First-principles data

## ordered In₀.₅Ga₀.₅S (P3m1), lattice fixed to that of InGaSe₂
LDA results
calculated Eg^dir: 0.482 eV

## cubic strontium difluoride, at p = 8 GPa
PBE results
remark: without LO-TO splitting
maximum zone-center phonon frequency (no LO-TO splitting): 316 cm⁻¹
measured: SrF2 (fluorite, Fm-3m) at ambient pressure: highest zone-centre phonon = 383 cm⁻¹ (300 K)

## Cu₂MnBa (P4/mmm)
SevenNet-l3i5 (machine-learned potential) results
remark: without LO-TO splitting
maximum zone-center phonon frequency (no LO-TO splitting): 212 cm⁻¹

## Al₆Cu₃Mn₂Re (C2/m), under uniaxial strain of +4.5% in the [001] direction
PBE results
distance from manganese to the furthest atom in its first coordination sphere: 3.442 Å
average transverse strain: -1.325 %

## Cr₄ZrP₂ (P4₂/mnm)
PBE results
mean atomic volume: 13 Å3/atom

## In₆IrSi₂O₈ (Fm3̄m)
SevenNet-0 (machine-learned potential) results
formation energy from the elements: -1.6 eV/atom

## CdPb₅Se₆ (C2/m)
SevenNet-0 (machine-learned potential) results
remark: without LO-TO splitting
maximum zone-center phonon frequency (no LO-TO splitting): 145 cm⁻¹

## CaCu5-type Co₅La (P6/mmm)
rSCAN results
magnetization M: 1.3 Bohr magnetons per atom
measured: saturation moment per atom = 1.18 μB (CaCu5 type)

## GaScO₃ (R32), +2.4% biaxial strain in (0001), no Poisson relaxation
LDA results
calculated Eg^dir: 3.065 eV

## CdI2-type iridium ditelluride, under uniaxial strain of +1.5% in the [112̄0] direction
PBE results
electronic density of states near the Fermi level (within about 0.2 eV): 0.588 states/eV per atom
⟨vF⟩: 5.740 10⁵ m/s

## ordered Hg₀.₅Zn₀.₅Se (P3m1), under uniaxial strain of -1% in the [0001] direction
PBEsol results
strain energy: 0.706 meV per atom
longitudinal stress in uniaxial tension (+) or compression (−): -0.818 GPa

## 1T-hafnium(IV) selenide (P3̄m1)
optB88-vdW results
wavenumber of the lowest-lying optical phonon at the Brillouin zone centre (negative if imaginary): 90.45 cm⁻¹

## yttrium platinum bismuth (F4̄3m)
revPBE results
vL (polycrystal): 3.592 km s⁻¹
polycrystalline shear wave velocity: 1.937 km s⁻¹
Debye temperature from elastic wave velocities: 217.5 K
measured: Debye temperature = 222 K (single crystal, calorimetric, relaxation calorimetry)

## Mn₅LaP₃ (Cmcm)
PBE results
formation energy from the elements: -0.7 eV/atom

## CdMnSe2 (R-3m)
MACE-MPA-0 (machine-learned potential) results
polycrystalline shear modulus in the Voigt-Reuss-Hill approximation: 25.68 GPa
Hill-averaged Young's modulus: 67.97 GPa
C11: 100.1 GPa
C12: 44.64 GPa
C13: 47.87 GPa
C33: 96.98 GPa

## ordered In₀.₆Ga₀.₄N (R3̄m), lattice fixed to that of Sc₃Ga₂N₅
LDA results
calculated Eg^dir: 0.763 eV

## RhCo₇ (Amm2)
SCAN results
electronic density of states near the Fermi level (within about 0.2 eV): 0.790 states/eV per atom
spin polarization P close to the Fermi level: -62.86 %
maximum site-projected spin moment: 1.846 μB

## InGa5As5Sb (P3m1), +1.2% biaxial strain in the (0001) plane
r²SCAN results
mean atomic volume: 25 Å3/atom

## Ga₂FeMoGe₂ (P4̄m2), under uniaxial strain of -1.6% in the [100] direction
LDA results
calculated VBM–CBM gap: 0.0 eV

## baddeleyite titanium(IV) oxide
PBEsol results
formation energy from the elements: -3.1 eV/atom
measured: TiO2 (phase not stated): formation enthalpy = -940 kJ/mol (298 K)

## NiPtIr₆ (P6̄m2)
PBEsol results
electronic density of states near the Fermi level (within about 0.2 eV): 1.709 states/eV per atom

## ordered In₀.₇₅Al₀.₂₅N (Cm), +1.5% (001) biaxial strain
PET-OMAD-S (machine-learned potential) results
strain energy: 4.463 meV per atom
mean in-plane normal stress in the tension-positive convention: 3.304 GPa

## LiAg₃S₂ (Ibam), under uniaxial strain of +0.75% in the [100] direction
vdW-DF results
mean atomic volume: 24 Å3/atom

## BiGaInAg₉ (P3m1)
PBE results
mean atomic volume: 19 Å3/atom